Computed values

Compound; Space group; System; Functional; Remark; Result; experiment
CoSi2; I4/mcm; at 4.5 GPa; GFN1-xTB (tight binding); without LO-TO splitting; highest phonon wavenumber at q = 0 (without LO–TO splitting) 397 cm⁻¹; -
rhombohedral Zn₅S₃SeTe; R3m, #160; -; HSE06; -; E_f -0.84 eV per atom; -
monoclinic MgNbVO₂F₈; Cm, #8; +2.4% [100] uniaxial strain; HSE06+D3(BJ); -; calculated E_g 4.80 eV; -
monoclinic Mg₂CdZnSeS₃; Cm, #8; -; HSE06; doubtful: it includes the strain energy of another functional's geometry; mixing energy relative to Mg₂CdZnSe₄ and Mg₂CdZnS₄ in the I4̄2m structure 4.158 meV/atom; -
TiSnO4; I-4m2; -; CAM-B3LYP; -; calculated E_g 7.01 eV; -
cubic Tl₂LiYI₆; Fm3̄m, #225; -; r2SCAN; doubtful; hole eff. mass (directional harmonic avg.) 0.976 m₀; -
Mg2Zn3Se4Te; Imm2; at 2 GPa; TPSSh; -; calculated E_g 2.22 eV; -
Ti2TaIn; P4/mmm; -; PET-OMat-S (machine-learned potential); -; "VRH shear modulus G 51.38 GPa; aggregate Young's modulus Y (VRH) 133.7 GPa; C11 148.4 GPa; C12 111.6 GPa; C13 88.60 GPa; C33 137.8 GPa"; -
tetragonal Pt₂CuAl; I4/mmm, #139; -; PBEsol; -; bulk modulus K 222 GPa; -
rhombohedral Ba₂PtAl₂; R3̄m, #166; -; r²SCAN+SOC; -; DOS within ~0.2 eV of E_F 0.992 states/eV per atom; -
Ga3Al3P2As4; P3m1; -; optPBE-vdW; -; E_f -0.47 eV per atom; -
tetragonal RhIn₆; P4/mmm, #123; -; PBEsol; -; "C33 62.28 GPa; C44 2.55 GPa; VRH Poisson's ratio 0.458; longitudinal sound velocity v_l (polycrystalline) 2.896 km/s; transverse elastic wave velocity in the polycrystal 0.810 km/s; Debye temperature from elastic constants 96.18 K"; -
zinc-blende ZnS; -; (111) biaxial strain, ε = -0.5%; MS-PBEl; -; volume 20.0 Å^3/atom; unstrained ZnS (F-43m): volume 20.51 Å³/atom (diffraction)
tetragonal CaNbO₃; I4/mcm, #140; -; HSE06; -; volume 12.3 Å^3/atom; -
Mg2AgPtSb2; P-4m2; -; PBEsol; -; bulk modulus K 82 GPa; -
monoclinic Mg₂SnGeO₆; C2/m, #12; -; HSE06; doubtful: it includes the strain energy of another functional's geometry; mixing energy relative to MgGeO₃ and MgSnO₃ in the Cmcm structure 11.93 meV/atom; -
hexagonal BaPd₃Au₂; P6/mmm, #191; -; PET-OMat-S (machine-learned potential); -; E_f -0.49 eV per atom; -
rhombohedral RbCO₃; R3̄c, #167; (112̄0) biaxial strain, ε_∥ = -3.6%, ε_⊥ = 0; r2SCAN; "doubtful: the result may have an error that comes from the set-up or the analysis; without LO-TO splitting"; highest phonon wavenumber at q = 0 (without LO–TO splitting) 1452 cm⁻¹; -
monoclinic Ag₂In₂Zr₂TeSe₅; Pm, #6; -; MGGAC; -; electron effective mass m* 1.16 m₀; -
Mg2ZrIn; P4/mmm; -; HISS; -; calculated E_g 0.00 eV; -
monoclinic ScInAl₂N₄; C2/m, #12; -; PBEsol; -; E_f -1.07 eV per atom; -
cubic Fr₂TlInI₆; Fm3̄m, #225; -; r2SCAN; -; electron effective mass m* 0.26 m₀; -
hexagonal VW₃CN₃; P6̄m2, #187; -; r2SCAN; -; intrinsic resistivity at 300 K 17.5 micro-ohm cm; -
WZrS2Se2; P3m1; -0.8% biaxial strain in the (0001) plane; r²SCAN+rVV10; without LO-TO splitting; highest phonon wavenumber at q = 0 (without LO–TO splitting) 394 cm⁻¹; -